DFT results

Within DFT-PBE, the (10-10) surface of SiC (space group P63/mmc) (12.4 Å film) is found to have a density of states within about 0.2 eV of the Fermi level of 0.346 states/eV per atom.
Pb<sub>2</sub>MgSeTe<sub>2</sub>(110) (space group I4mm, No. 107) (12.6 Å thin film) was studied in DFT-r2SCAN, where its electron affinity equals 3.7 eV.
Within DFT-PBEsol, a 2D sheet of MoO<sub>3</sub>-II (space group P2<sub>1</sub>/m, No. 11) (2-layer stack) is found to have an electron affinity of 6.8 eV. Measurements on MoO3 (Pnma) find an electron affinity of 6.4 eV.
Within HSE06@PBE, a 2D sheet of HfSSe (space group C2/m, No. 12) (3-layer stack) is found to have an ionization energy of 6.1 eV.
Within WC, TiNbGe<sub>4</sub> (space group F222, No. 22) is found to have a density of states within about 0.4 eV of the Fermi level of 0.347 states/eV per atom.
D022-TiGa<sub>3</sub>(100) (space group I4/mmm, No. 139) (5.6 Å thin film) was studied in DFT (LDA), where its density of states within about 0.2 eV of the Fermi level equals 0.829 states/eV per atom.
WC-type MoP was studied in WC (remark: doubtful: it includes the strain energy of another functional's geometry), where its formation energy equals -0.7 eV/atom.
RuPtO4 (space group Cmmm) was studied in DFT-PBE, where its net magnetic moment equals 0.1 μB/atom.
A neutral Li interstitial defect in B<sub>4</sub>AlNSb<sub>4</sub> (space group Cm, No. 8) (vs. pure elements, 30 atoms/cell) was studied in PET-OMAD-S (machine-learned potential), where its formation energy equals 0.4 eV.
Within PBE+D3, Si replacing Al (next to 12 Al) in ZnAl<sub>2</sub> (space group P-3m1, No. 164) (1 out of 16) is found to have a density of states within about 0.4 eV of the Fermi level of 0.361 states/eV per atom.
Within DFT-PBEsol, WMoSi<sub>4</sub> (space group C2/m, No. 12) is found to have a volume of 13 Å³/atom.
Within DFT-r2SCAN, CoCuAl (space group F-43m, No. 216) is found to have a density of states within about 0.2 eV of the Fermi level of 1.182 states/eV per atom, a mean Fermi velocity of 2.731 10⁵ m/s, a spin polarisation near the Fermi level of -65.63 % and a largest spin moment on one atom of 1.592 μB.
A 2D sheet of In<sub>3</sub>Al<sub>2</sub>GaSe<sub>6</sub> was studied in DFT-PBE, where its mean electron effective mass equals 0.20 m_e.
A 2D sheet of ZrSnS<sub>4</sub> (space group P2/m, No. 10) (2-layer stack) was studied in r²SCAN+D3(BJ), where its mean distance to the nearest neighbour equals 2.554 Å, its height between the outermost atoms equals 8.843 Å and its mean spacing of the layers equals 5.926 Å.
Ge replacing Al in InAlP<sub>2</sub> (space group P-4m2, No. 115) (1 out of 8) was studied in r²SCAN+D3(BJ) (remark: doubtful), where its net spin moment of the cell equals 0.137 μB and its largest spin moment on one atom equals 0.022 μB.
Within DFT-PBEsol, RuNiGe<sub>2</sub>(001) (space group P2<sub>1</sub>/m, No. 11) (6.3 Å thin film) is found to have a work function of 4.7 eV.
Within DFT (LDA), the neutral Cd self-interstitial in CaCd<sub>2</sub>As<sub>2</sub> (space group P-3m1, No. 164) (supercell size: 30 atoms) (remark: doubtful: a missing or small moment may come from starting with too little spin, or none) is found to have a net spin moment of the cell of 0.000 μB and a largest spin moment on one atom of 0.000 μB.
Within DFT-PBEsol, a neutral vacant La site in LaPd<sub>5</sub> (space group P6/mmm, No. 191) (supercell of 36 atoms, under palladium-rich conditions) (remark: doubtful) is found to have a formation energy of 2.8 eV.
Within DFT (LDA), TiGeSi(001) (space group C2/c, No. 15) (10.9 Å thin film) is found to have a work function of 4.1 eV.
A neutral vacant O site (site 1 of 2) in Na<sub>2</sub>CO<sub>3</sub> (space group P-1, No. 2) (supercell size: 36 atoms) was studied in r²SCAN+D3(BJ), where its calculated widest gap near the Fermi level equals 3.377 eV and its calculated gap between filled and empty levels equals 3.377 eV.
Within DFT-PBE, Ir substituting for Rh (9-fold site) in Rh2Al5 (space group P63/mmc) (1 in 8) is found to have a density of states within about 0.4 eV of the Fermi level of 0.186 states/eV per atom.
Pd<sub>12</sub>ZrGe<sub>2</sub>Si<sub>3</sub> (space group P-6, No. 174) was studied in DFT-PBE, where its volume equals 15 Å³/atom.
A neutral vacant W site in WO<sub>3</sub> (space group Pm-3m, No. 221) (supercell of 32 atoms, under tungsten-rich conditions) was studied in DFT (LDA) (remark: doubtful: it includes the strain energy of another functional's geometry), where its formation energy equals 19.1 eV.
Within DFT-r2SCAN, PtNiGeSi(010) (space group P2<sub>1</sub>/m, No. 11) (3.5 Å thin film) (remark: doubtful) is found to have a density of states within about 0.2 eV of the Fermi level of 0.323 states/eV per atom.
Within PET-MAD-S 1.6 (machine-learned potential), Ir2PdCuB2 (space group Cc) is found to have a volume of 12 Å³/atom.
Within DFT-r2SCAN, HfTiZr2O8 (space group P1) (remark: doubtful: it includes the strain energy of another functional's geometry) is found to have an energy of mixing from HfZrO4 and TiZrO4 in the Pc structure of 14.64 meV/atom.
BaSrO<sub>2</sub>(110) (space group P4/mmm, No. 123) (13.6 Å thin film) was studied in DFT-PBE, where its surface energy equals 0.3 J/m2.
Within DFT-r2SCAN, TiNbGeSi<sub>3</sub>(100) (space group C2, No. 5) (4.2 Å thin film) (remark: doubtful: it includes the strain energy of another functional's geometry) is found to have a surface energy of 1.6 J/m2.
Within DFT-PBE, chalcopyrite AgAlSe<sub>2</sub>(110) (space group I-42d, No. 122) (6.4 Å thin film) is found to have a calculated band gap of 1.5 eV. Experiment gives bulk AgAlSe2 (I-42d) a band gap of 2.5 eV.
The (100) surface of InAl2P3 (space group Cmc21) (17.9 Å film) was studied in rev-vdW-DF2 (remark: doubtful: it includes the strain energy of another functional's geometry), where its surface energy equals 1.0 J/m2.
SnPtS4 (space group C2/m) was studied in rev-vdW-DF2, where its formation energy equals -0.5 eV/atom.
Within DFT-PBEsol, Te substituting for Br in rock-salt AgBr (space group Fm-3m) (1 in 16) is found to have a substitution energy of 1.2 eV.